Simulation summary

We ran PBEsol on CsPbBr3 (space group Pm-3m) (on the lattice of CsPbCl3) and found that its calculated minimum direct band gap is 0.784 eV. We ran HSE06@PBE on Sr2ZrSnO6 (space group P4/mmm) and found that its calculated minimum direct band gap is 5.169 eV. When Al$_{2}$AsIn$_{2}$P$_{3}$ (space group Pmm2) (lattice parameters set to In$_{2}$Ga$_{2}$P$_{3}$As values) is calculated with PBE, the calculated minimum direct band gap is 1.370 eV. When a free-standing 2D crystal of Sb$_{2}$SnTe$_{4}$ is calculated with PBEsol, the calculated minimum direct band gap is 0.746 eV. When indium monobromide (space group Cmcm) is calculated with r²SCAN, the calculated minimum direct band gap is 1.642 eV. Experimentally, it has a smallest direct gap of 2.33 eV (2 K, polarised reflection). We ran GW (G0W0@PBEsol) on GeO$_{4}$Sn$_{2}$Zn (space group Cm) (at 8 GPa) and found that its calculated minimum direct band gap is 1.845 eV. We ran HSE06 on Ba$_{2}$CaHf$_{3}$O$_{9}$ (space group P-3m1) and found that its calculated minimum direct band gap is 5.437 eV. When Mg3As2 (space group Pn-3m) (on the lattice of Mg3P2) is calculated with HSE06@PBE, the calculated minimum direct band gap is 1.635 eV. In experiments on unstrained Mg3As2 (cubic, Ia-3), the band gap is 2.6 eV. We ran r²SCAN on titanium orthosilicate (space group Cmmm) and found that its calculated minimum direct band gap is 1.602 eV. We ran r²SCAN on Ti2CaBaO6 (space group No. 225) and found that its calculated minimum direct band gap is 2.242 eV. When zincblende zinc monosulfide (shear strain of +2.4% between the [001] and [110] directions) is calculated with GW (G0W0@PBE), the calculated minimum direct band gap is 3.296 eV. In the lab, unstrained ZnS (β, zincblende, F-43m) shows a band gap of 3.84 eV. We ran r2SCAN+rVV10 on MoSe$_{2}$Te$_{2}$W (space group P-6m2) (biaxially strained by +2.4% in the (0001) plane, cell otherwise fixed) and found that its calculated minimum direct band gap is 0.201 eV. We ran rVV10 on 2H-WSe2 (space group P63/mmc) and found that its calculated minimum direct band gap is 1.413 eV. Experiment gives WSe2 (P63/mmc) a smallest direct gap of 1.71 eV (2H, 77 K, A exciton transition energy, exciton binding not added). We ran rev-vdW-DF2 on SnGeS2 (space group Pmn21) (+1.5% shear strain between [001] and [010]) and found that its calculated minimum direct band gap is 1.117 eV. When As$_{3}$Ga$_{4}$P (space group Amm2) (+3.6% strain applied along the [100] axis) is calculated with HSE06@PBE, the calculated minimum direct band gap is 0.827 eV. Measurements on As3Ga4P (alloy, F-43m) find a band gap of 1.72 eV (film, photoluminescence). We ran PBE0@PBE on GaO$_{6}$Y$_{3}$ (space group Cmc2$_{1}$) and found that its calculated minimum direct band gap is 6.389 eV. Experimentally, it has a band gap of 5.49 eV (powder, UV-visible absorption). We ran HSE06@PBE on RbLiNb2O6 (space group R32) (on the lattice of KLiNb2O6) and found that its calculated minimum direct band gap is 3.662 eV. When CdO$_{2}$Zn (space group P3m1) (-1% strain applied along the [0001] axis) is calculated with r²SCAN, the calculated minimum direct band gap is 0.209 eV. When ClGaS$_{2}$Zn (space group P2/m) is calculated with PBE0@PBE, the calculated minimum direct band gap is 2.526 eV. We ran PW91 on Li4AgCl5 (space group Immm) and found that its calculated minimum direct band gap is 3.652 eV. When aluminium nitride (at 6 GPa) is calculated with PBE, the calculated minimum direct band gap is 4.250 eV. Measurements on AlN (hexagonal, P63mc) at ambient pressure find a band gap of 6.3 eV. When Al$_{2}$CS (space group P3m1) (lattice parameters set to Ga$_{2}$CS values) is calculated with revTPSS, the calculated minimum direct band gap is 2.199 eV. We ran HSE06@PBE on BrClCs$_{2}$ (space group P4/mmm) and found that its calculated minimum direct band gap is 5.577 eV. We ran LDA on rutile zinc(II) fluoride and found that its calculated minimum direct band gap is 3.170 eV. Experimentally, it has a band gap of 7.0 eV.